Calculated properties

CoZnTe2 in P3m1, +0.75% biaxial strain in the (11-20) plane | GGA-PBE | net spin moment 0.52 μ_B/atom
MgNiTi2O6 in R3, at 7.5 GPa | vdW-DF-C09 | net spin moment 0.20 μ_B/atom
B20 MnSi in P213, -0.8% uniaxial strain along [111] | DFT-LDA | net spin moment 0.28 μ_B/atom; vs experimental value: unstrained MnSi (cubic B20, P213): saturation moment per atom 0.2 μB (single crystal, SQUID magnetometry)
hexagonal MnNiGe in P63/mmc, -2% biaxial strain in the (0001) plane | DFT-LDA | net spin moment 0.84 μ_B/atom
WVO4 in Cmmm | GGA-PBE | net spin moment 0.36 μ_B/atom
SiTiN in Pmn21 | GGA-PBEsol | net spin moment 0.19 μ_B/atom
Mn3FeNi12 in P4/mmm | GGA-PBEsol | net spin moment 1.13 μ_B/atom
CoPt in R-3m, at 4 GPa | GGA-PBEsol | net spin moment 1.07 μ_B/atom; vs experimental value: CoPt (tetragonal, P4/mmm) at ambient pressure: saturation moment per atom 1.18 μB
CoCuAl in P3m1 | GGA-PBE (remark: doubtful) | net spin moment 0.38 μ_B/atom
Fe2Se3O9 in P63/m | mBJ (remark: not the ground state) | net spin moment 0.71 μ_B/atom
Hf3Co3Ge2Si in P-6 | RPBE | net spin moment 0.15 μ_B/atom
RuCo3Si4 in R3, -0.5% uniaxial strain along [1-100] | revPBE | net spin moment 0.11 μ_B/atom
CrNi3 in R-3m, -2.4% biaxial strain in the (0001) plane | LDA (VWN) | net spin moment 0.00 μ_B/atom
ZrTiCl6 in P-31m | DFT-LDA | net spin moment 0.07 μ_B/atom
L21 CrCo2Al, +0.5% biaxial strain in the (111) plane | DFT-LDA | net spin moment 0.75 μ_B/atom; vs experimental value: unstrained CrCo2Al (Fm-3m): saturation moment per atom 0.388 μB (at 4.2 or 5 K)
Fe2Hg3Sn2 in Pnma | GGA-PBE | net spin moment 0.00 μ_B/atom
TaRuCuCo in Pmmm, at 7.5 GPa | r²SCAN | net spin moment 0.22 μ_B/atom
VMoS4, two-dimensional (2D) nanosheet, on the lattice of WMoS4 | GGA-PBE | net spin moment 0.09 μ_B/atom
Eu3ScBi5 in Cmcm | PBE+U | net spin moment 0.78 μ_B/atom
VPtS4 in P2/m, at 6 GPa | TPSS | net spin moment 0.19 μ_B/atom
Fe5Co3 in Im-3m, +1.5% biaxial strain in the (111) plane | GGA-PBEsol | net spin moment 2.29 μ_B/atom
Mo2FeB2 in P4/mbm, +2% uniaxial strain along [100], other dimensions held | GGA-PBE | net spin moment 0.38 μ_B/atom
MnFeCo in I4mm, -2% uniaxial strain along [100] | GGA-PBE | net spin moment 2.04 μ_B/atom
CsFeS2 in Immm, -3% biaxial strain in the (001) plane | GGA-PBEsol | net spin moment 0.00 μ_B/atom